Crystal  Symmetry  System  Theory  Remark  Result  measured
orthorhombic SiGeO₄  C222₁  (110) surface plane, 15.0 Å thick  HSE06 hybrid DFT  -  E_vac − E_VBM 9.63 eV  -
Al5InP3As3  Cm  -  B3LYP  doubtful: it includes the strain energy of another functional's geometry  E_mix (ref. In₂PAs and Al₂PAs, both Cm) 10.72 meV/atom  -
hexagonal SnCu₂Ag  P6̄m2  (112̄0) surface plane, 4.1 Å thick  rev-vdW-DF2  -  calculated band gap 0.00 eV  -
2H-AlP  -  (101̄0) surface plane, 13.4 Å thick  AM05  -  E_vac − E_VBM 5.46 eV  -
hexagonal Co₆LiP₄  P6̄m2  -  r2SCAN meta-GGA  -  density of states within about 0.4 eV of the Fermi energy 0.523 states/eV per atom  -
Ni  -  (111) surface plane, 10.2 Å thick  r2SCAN meta-GGA  -  work function Φ 4.85 eV  work function 5.35 eV (fcc, (111) face)
tetragonal GaAl₂N₃  I4/mmm  N-site S (S(N)) (next to 2 Al and 4 Ga), 1 out of 15  MACE-MPA-0+D3(BJ) (machine-learned potential)  -  ΔE_sub 2.79 eV  -
trigonal NbS  P3̄m1  neutral S-site vacancy (V(S)), Nb-rich limit, 36-atom supercell  r2SCAN meta-GGA  -  formation energy E_f 0.83 eV  -
BaPbS2O6  P21/m  -  SevenNet-l3i5 (machine-learned potential)  -  bulk modulus 34 GPa  -
rhombohedral Bi2Te3  R-3m  sheet, 1 layer  LDA (VWN)  -  electron effective mass 0.08 mₑ  -
TiMoAl6  C2/m  -  rev-vdW-DF2  -  density of states within about 0.4 eV of the Fermi energy 0.304 states/eV per atom  -
orthorhombic Ni₃PtGe₂Si₂  Amm2  -  GGA-PBEsol  doubtful: it includes the strain energy of another functional's geometry  ΔE_f -0.40 eV atom⁻¹  -
CuAu-type PtNi  -  (110) surface plane, 3.8 Å thick  MEAM (force field)  -  surface energy σ 2.16 J m-2  -
orthorhombic ZnCd₂S₂Se  Imm2  (010) surface plane, 6.2 Å thick  GGA-PBE  -  electron affinity 4.12 eV  -
monoclinic Bi₂Sb₂SeTe₅  C2/m  -  r2SCAN+rVV10  doubtful: the gap is so narrow that the bands may be crossed or inverted  calculated smallest valence-to-conduction band gap at the same k-point 0.025 eV  -
rhombohedral Ga₅P₂As₃  R3m  As-site Bi (Bi(As)) (site 2 of 3), 1 out of 12  GGA-PBEsol  -  ΔE_sub 1.41 eV  -
Ni₃CoSi₄  -  (100)-oriented slab, thickness ≈ 8 Å, indices referred to the ordered cell  MS2  -  work function Φ 5.15 eV  -
rhombohedral AlLuO₃  R3c  -  DFT-LDA  doubtful: it includes the strain energy of another functional's geometry  ΔE_f -3.61 eV atom⁻¹  -
hexagonal ZnRbBr₃  P6₃/mmc  -  PET-OMat-S (machine-learned potential)  -  atomic volume 32.5 Å3/atom  -
AlBN₂  -  (112̄0)-oriented slab, thickness ≈ 9 Å, indexed as {110} in the underlying cubic cell, P substituted for the outermost N  GGA-PBE  -  average nearest-neighbor distance 1.639 Å; out-of-plane distance between the outermost atoms 8.902 Å; distance from a substituted site to the nearest host atom in the film 1.962 Å  -
monoclinic NbSeSBr₂  C2/m  two-dimensional structure, 2 ML  r2SCAN+D3(BJ)  -  cleaving energy 0.28 J m-2  -
MnCo3B4  Pm  -  GGA-PBEsol  -  calculated band gap 0.00 eV  -
alpha-MgCl₂  R3̄m  two-dimensional structure, 1L  DFT-LDA  -  electron affinity 2.96 eV  -
ZrPtGe  F-43m  (110) surface, 4.3 Å film  GGA-PBEsol  -  E_vac − E_VBM 4.08 eV  -